DFT results

hexagonal MgZnO2 (P63mc) by PBE0 → calculated max. energy gap near E_F 4.128 eV, calculated energy gap between occupied and unoccupied states 4.128 eV; vs experiment: MgZnO2 (alloy, P63mc): band gap = 4.5 eV (film)
tetragonal Rh2Ag3AuZn6 (I4mm) by DFT-PBEsol → incompressibility 137 GPa
TaRuO4 (I41md), (110) surface, 4.8 Å film by DFT-PBEsol → work function φ 5.99 eV
monoclinic Ga3Al3NAs5 (Pm), neutral Al antisite on the As site (site 1 of 5), 24-atom supercell, referenced to the pure elements by DFT-r2SCAN → defect formation enthalpy ΔH_f 3.42 eV